DFT results

formula; space group; case; theory; remark; net magnetic moment [μB per atom]; observed
Ca2NiSi2O7; P-421m; -; PBE+U; -; 0.17; -
Rb2CrF6; Fm-3m; +1% biaxial strain in the (001) plane; PBE; -; 0.22; -
CoAg2Cu; P2/m; -; r2SCAN; -; 0.48; -
RuCoRh; I4mm; -; PBEsol; doubtful; 0.22; -
TiNbO4; P2_1/c; -; revTPSS; -; 0.15; -
MoCu2Al; F-43m; -; RPBE; -; 0.40; -
BiFe2AlO6; R3; -2.4% biaxial strain in the (0001) plane, other dimensions held; SCAN; -; 0.00; -
CoAg; P2/m; on the lattice of CoCu; PBEsol; -; 0.70; -
cubic perovskite SrCoO3; Pm-3m; spins alternating (001) planes; PBE; -; 0.00; SrCoO3 (Pm-3m): net moment 0.5 μB/atom (on a bulk sample)
CrAsS4; -; freestanding sheet, +1.5% biaxial strain in its plane; PBEsol; "not the ground state; doubtful: the k-mesh, or the interpolation on it, may be too coarse"; 0.48; -
FeCoPd2; Cmmm; -; PW91; -; 1.40; -
BaCoSO; Cmcm; +2% biaxial strain in the (100) plane, other dimensions held; PBE; -; 0.75; -
Y3VO6; Cmc2_1; -; PBE+U; -; 0.20; -
spinel CuCrTiS4; Imma; -0.5% biaxial strain in the (100) plane; LDA; -; 0.42; -
PdNiCuAg; Cm; -; LDA; -; 0.07; -
K2Mn3HfF12; R-3m; -; r2SCAN; -; 0.28; -
Co8SiGe3; P-6m2; -; PBEsol; -; 0.00; -
Mn2IrCu; C2/m; on the lattice of Mn2IrPd; PBEsol; -; 0.00; -
WReSe3Te; P3m1; -; rSCAN; -; 0.15; -
FeCo2Ni; C2/m; -1.5% uniaxial strain along [010]; PBE; -; 1.64; -
ordered CrP0.5As0.5; P-6m2; -; PBEsol; -; 1.06; -
Co2Ni2CuPd; P3m1; +2% uniaxial strain along [0001]; PBE; -; 0.84; -
Mn2OSeI2; Pmm2; -; rev-vdW-DF2; -; 1.36; -
V2Te3; R-3; +2% biaxial strain in the (0001) plane; LDA; -; 0.78; -
Pb2VO4; P4_2/mbc; -; PBE+U; -; 0.14; -
Rb2Co4Zn2O7; P4_2/mnm; -; PBE+U; -; 0.00; -
FeMoPSb; Pm; -; r2SCAN; -; 0.44; -
Ni9Al2Ge; P4/mmm; -; PBEsol; doubtful; 0.13; -
PdNi3; Cmmm; -; PBE; -; 0.57; Ni0.75Pd0.25 (alloy, Fm-3m): saturation moment per atom 0.59 μB
Fe7Co4Pd3; P4/mmm; on the lattice of Fe7Co4Ni3; PBE; -; 1.94; -
K2Bi2Co2O7; C2/m; -; r2SCAN; -; 0.00; -
GdYAs2; R-3m; -; PBE; -; 1.74; -